DFT results

Calculations on trigonal Te (P3121) with LDA (remark: without LO-TO splitting) yield a top zone-centre optical mode of 126 cm-1. In experiments on it, the highest zone-centre phonon is 140 cm⁻¹ (trigonal, 300 K, Raman scattering).
With PET-OMat-S (machine-learned potential), we obtain for FeCoPtNi$_{5}$ (#123) (remark: without LO-TO splitting) a top zone-centre optical mode of 263 cm-1.
With MACE-MPA-0 (machine-learned potential), we obtain for O3-type NaCrS2 (R-3m) (-3% biaxial strain in the (0001) plane) (remark: without LO-TO splitting) a top zone-centre optical mode of 314 cm-1.
With GGA-PBEsol, we obtain for ordered Al$_{0.5}$Ga$_{0.5}$P (#115) (-0.75% uniaxial deformation along [110]) (remark: without LO-TO splitting) a top zone-centre optical mode of 435 cm-1.
Calculations on Li$_{6}$NBr$_{3}$ (#225) (at a pressure of 16 GPa) with GGA-PBEsol (remark: without LO-TO splitting) yield a top zone-centre optical mode of 890 cm-1.
With PET-MAD-S 1.6 (machine-learned potential), we obtain for PtCu$_{2}$ (#164) (+1.5% (0001) biaxial strain) (remark: without LO-TO splitting) a top zone-centre optical mode of 245 cm-1.
Calculations on PtSn2 (Fm-3m) (on the lattice of PtAl2) with GGA-PBE (remark: without LO-TO splitting) yield a top zone-centre optical mode of 229 cm-1.
Calculations on ordered Hf$_{0.5}$Zr$_{0.5}$S$_{2}$ (#115) with GGA-PBE (remark: without LO-TO splitting) yield a top zone-centre optical mode of 369 cm-1.
With rVV10, we obtain for NbSn2S6 (P-3m1) (at 6 GPa) (remark: without LO-TO splitting) a top zone-centre optical mode of 372 cm-1.
With LDA, we obtain for ordered Cd$_{0.5}$Hg$_{0.5}$Te (#156) (+1.5% biaxial strain in (0001), no Poisson relaxation) (remark: without LO-TO splitting) a top zone-centre optical mode of 143 cm-1.
Calculations on LiBaBi (P-62m) with PBE+D3(BJ) (remark: without LO-TO splitting) yield a top zone-centre optical mode of 258 cm-1.
With PET-OMat-S (machine-learned potential), we obtain for HfTi$_{4}$C$_{2}$N$_{3}$ (#44) (remark: without LO-TO splitting) a top zone-centre optical mode of 663 cm-1.
Calculations on a sheet of indium monotelluride with LDA (remark: without LO-TO splitting) yield a top zone-centre optical mode of 212 cm-1.
With GGA-PBEsol, we obtain for AgAlSSe (#160) (+3% (0001) biaxial strain) (remark: without LO-TO splitting) a top zone-centre optical mode of 500 cm-1.
With PET-OMat-S (machine-learned potential), we obtain for cubic titanium carbide (+0.75% (001) biaxial strain) (remark: without LO-TO splitting) a top zone-centre optical mode of 473 cm-1.
With PET-OMat-S (machine-learned potential), we obtain for delta-titanium hydride (at a pressure of 9 GPa) (remark: without LO-TO splitting) a top zone-centre optical mode of 1358 cm-1.
With GGA-PBEsol, we obtain for NbGa3 (I4/mmm) (remark: without LO-TO splitting) a top zone-centre optical mode of 250 cm-1.
With MACE-MPA-0 (machine-learned potential), we obtain for MnFeCo$_{3}$Ni$_{3}$ (#99) (remark: without LO-TO splitting) a top zone-centre optical mode of 250 cm-1.
Calculations on normal spinel Mg2SnO4 (Fd-3m) with PBEsol+D3(BJ) (remark: without LO-TO splitting) yield a top zone-centre optical mode of 718 cm-1.
Calculations on ordered YSc$_{0.5}$In$_{0.5}$N$_{2}$ (#10) with MACE-MPA-0+D3(BJ) (machine-learned potential) (remark: without LO-TO splitting) yield a top zone-centre optical mode of 573 cm-1.
Calculations on antimony telluride (#166) (+1.5% strain along [11$\bar{2}$0], no Poisson relaxation) with PET-OMAD-S+D3(BJ) (machine-learned potential) (remark: without LO-TO splitting) yield a top zone-centre optical mode of 160 cm-1. In experiments on unstrained Sb2Te3 (rhombohedral, R-3m), the highest zone-centre phonon is 165 cm⁻¹ (Raman spectroscopy).
With PET-OMat-S (machine-learned potential), we obtain for hcp zinc (#194) (+2% strain along [0001], no Poisson relaxation) (remark: doubtful: it relaxed to a cell whose proportions differ from the given one's by over 8%; without LO-TO splitting) a top zone-centre optical mode of 153 cm-1. As measured, unstrained Zn (hcp, P63/mmc) has a highest zone-centre phonon of 4.57 THz (80 K, Γ3+ mode).
Calculations on Ba2HfZrO6 (Fm-3m) with GGA-PBEsol (remark: without LO-TO splitting) yield a top zone-centre optical mode of 811 cm-1.
With PET-MAD-S 1.6 (machine-learned potential), we obtain for TaVS$_{5}$ (#107) (remark: without LO-TO splitting) a top zone-centre optical mode of 464 cm-1.